DFT results

gadolinium cobalt germanide (GdCo2Ge) (space group #62) | PBE+U | largest spin moment on one atom: 6.980 μB
barium manganite (BaMnO3) (space group #186), FM spin arrangement | r2SCAN | largest spin moment on one atom: 2.780 μB [lab value: BaMnO3 (hexagonal, P63/mmc): ordered moment 3 μB (for Mn, 1.8 K)]
Li4MnCo3O8 (space group C2/m) | PBE | largest spin moment on one atom: 2.993 μB | energy relative to the P2/m structure: -10.63 meV/atom
calcium cadmium chromium oxide (Ca3CdCrO6) (space group #167) | PBE+U | largest spin moment on one atom: 2.000 μB
NaMnO2 (space group P2/c), -2.4% biaxial strain in the (010) plane | PBEsol | largest spin moment on one atom: 3.400 μB | energy relative to the unstrained cell: 9.408 meV/atom | mean in-plane stress, positive in tension: -5.819 GPa [lab value: unstrained NaMnO2 (C2/m): ordered moment 2.92 μB (for Mn, neutron powder diffraction)]
manganese zinc sulfide (MnZnS2) (space group #8), biaxially strained by +1% in the (001) plane, cell otherwise fixed | HSE06 | largest spin moment on one atom: 4.231 μB
europium gallium oxide (Eu3GaO) (space group #221) | PBE | largest spin moment on one atom: 6.593 μB
intermetallic Ca3MnAg5 (space group #148) | PBE | largest spin moment on one atom: 4.010 μB